{"compound": "tetragonal CrIn2SnAs4", "space_group": "No. 121", "method": "HSE06+D3", "volume [Å³ per atom]": 26}
{"compound": "triclinic LiZn6Mo16TcO56", "space_group": "No. 1", "method": "r2SCAN meta-GGA", "remark": "the magnetic order is undecided", "magnetic moment [μ_B/atom]": 0.0}
{"compound": "monoclinic Tl2Ti2O5", "space_group": "No. 12", "method": "HSE06 hybrid DFT", "calculated band-gap energy [eV]": 3.3}
{"compound": "monoclinic Mn3O(SeO3)3", "space_group": "No. 12", "system": "neutral oxygen vacancy", "method": "r2SCAN meta-GGA", "change in net magnetic moment per vacancy [μ_B]": 0.86}
{"compound": "tetragonal CaBiO2Cl", "space_group": "No. 107", "method": "r2SCAN+rVV10, at 300 K with vibrations", "equilibrium volume at 300 K (r2SCAN + phonons) [Å³ per atom]": 18.54}
{"compound": "orthorhombic ordered In0.75Ga0.25N", "space_group": "No. 31", "method": "r2SCAN meta-GGA", "calculated band-gap energy [eV]": 0.4}
{"compound": "monoclinic MgCo8CdB8(010)", "space_group": "No. 13", "system": "slab: large", "method": "RPBE", "adsorption energy of atomic carbon at the GGA-RPBE level [eV]": 3.42, "adsorption energy of atomic oxygen at the GGA-RPBE level [eV]": -0.44, "carbon adsorption energy minus oxygen adsorption energy calculated with the RPBE functional [eV]": 3.86}
{"compound": "La4Pd2ThTe8", "space_group": "I-4", "method": "HSE06 hybrid DFT", "calculated band-gap energy [eV]": 1.5}
{"compound": "monoclinic La2Tm3Ru2", "space_group": "No. 15", "method": "DFT (PBEsol)", "formation enthalpy [eV per atom]": -0.3}
{"compound": "monoclinic ScNb2O6(11-1)", "space_group": "No. 14", "method": "r2SCAN meta-GGA", "γ_surf [J m-2]": 0.7}
{"compound": "Mg2AuScO4", "space_group": "P-3m1", "method": "HSEsol", "formation enthalpy [eV per atom]": -2.6}
{"compound": "rhombohedral magnesium zirconium trioxide (MgZrO3)", "space_group": "No. 161", "system": "(11-20) surface plane", "method": "r2SCAN meta-GGA", "ionisation energy [eV]": 6.9}
{"compound": "CoPdPt", "space_group": "R-3m", "system": "(0001) surface", "method": "RPBE", "non-dissociative O2 adsorption energy with the RPBE functional [eV]": -0.26}
{"compound": "hexagonal tungsten bronze-type aluminum trifluoride", "method": "r2SCAN meta-GGA", "shear modulus μ [GPa]": 67, "Young modulus [GPa]": 140}
{"compound": "hexagonal Zr2WC3", "space_group": "No. 194", "method": "r2SCAN meta-GGA", "formation enthalpy [eV per atom]": -0.7}
{"compound": "hcp elemental cadmium", "space_group": "No. 194", "system": "nonmagnetic calculation", "method": "r2SCAN+rVV10", "formation enthalpy [eV per atom]": 0.0, "lab value": "Cd (α): formation enthalpy = -0.14 kcal/mol (298 K, relative to gamma Cd)"}
{"compound": "orthorhombic Cu2MgGeSe4", "space_group": "No. 31", "method": "r2SCAN+rVV10", "magnetic moment [μ_B/atom]": 0.0}
{"compound": "orthorhombic Rb2MgSiTe2Se2", "space_group": "No. 42", "method": "HSE06 hybrid DFT", "calculated band-gap energy [eV]": 2.6}
{"compound": "orthorhombic AgHBrF(110)", "space_group": "No. 36", "method": "r2SCAN+rVV10", "γ_surf [J m-2]": 0.3}
{"compound": "triclinic Zn12Sn5Si7N24", "space_group": "No. 1", "method": "r2SCAN meta-GGA", "bulk elastic modulus [GPa]": 183}
{"compound": "Pb4Zr9N6", "space_group": "P-3m1", "method": "r2SCAN meta-GGA", "mass per unit volume [g/cm3]": 8.96, "cohesion energy [eV per atom]": 6.08, "density of states at the Fermi level [per eV per atom]": 0.474}
{"compound": "tetragonal Na2SrV4O12", "space_group": "No. 125", "method": "r2SCAN meta-GGA", "magnetic moment [μ_B/atom]": 0.0}
{"compound": "hexagonal Sc2Fe3Co", "space_group": "No. 194", "method": "r2SCAN meta-GGA", "shear modulus μ [GPa]": 74, "Young modulus [GPa]": 184}
{"compound": "triclinic (NH4)3CuAl4(NH3)F16", "space_group": "No. 1", "method": "r2SCAN+rVV10", "energy gain upon hole self-trapping [eV]": 1.75, "separation between the STH level and the top of the valence band [eV]": 3.77}
{"compound": "K2Ta5N8", "space_group": "P2/m", "method": "r2SCAN meta-GGA", "formation enthalpy [eV per atom]": -1.1}
{"compound": "tetragonal Th2HSe", "space_group": "No. 129", "method": "r2SCAN meta-GGA", "magnetic moment [μ_B/atom]": 0.0}
{"compound": "rhombohedral Cu2CdGe3S8", "space_group": "No. 166", "method": "r2SCAN meta-GGA", "formation enthalpy [eV per atom]": -0.4}
{"compound": "orthorhombic strontium metatantalate (SrTa2O6)", "space_group": "No. 74", "method": "r2SCAN meta-GGA", "mass per unit volume [g/cm3]": 6.33, "cohesion energy [eV per atom]": 7.00}
{"compound": "hexagonal Ta2Co3Ga", "space_group": "No. 194", "method": "r2SCAN meta-GGA", "signed spin polarisation of the current (majority +, minority −) [%]": 46, "minimum plasma frequency over all directions [eV]": 2.34, "maximum plasma frequency over all directions [eV]": 3.69, "resistivity–MFP product [10⁻¹⁶ Ω m²]": 16.6, "ρ_0λ along the optimal transport axis [10⁻¹⁶ Ω m²]": 10.6, "resistivity × electron MFP, worst axis [10⁻¹⁶ Ω m²]": 23.0}
{"compound": "rhombohedral strontium zirconium oxide (SrZrO3)", "space_group": "No. 148", "method": "r2SCAN meta-GGA", "volume [Å³ per atom]": 15, "lab value": "SrZrO3 (Pnma): volume = 13.79 Å³/atom (diffraction)"}
{"compound": "chalcopyrite zinc tin diphosphide", "space_group": "No. 122", "method": "HSE06 hybrid DFT", "calculated lowest direct bandgap [eV]": 1.68, "lab value": "band gap = 1.45 eV (chalcopyrite)"}
{"compound": "Ba4RuO5", "space_group": "Immm", "system": "(001) surface", "method": "r2SCAN meta-GGA", "ionisation energy [eV]": 1.6}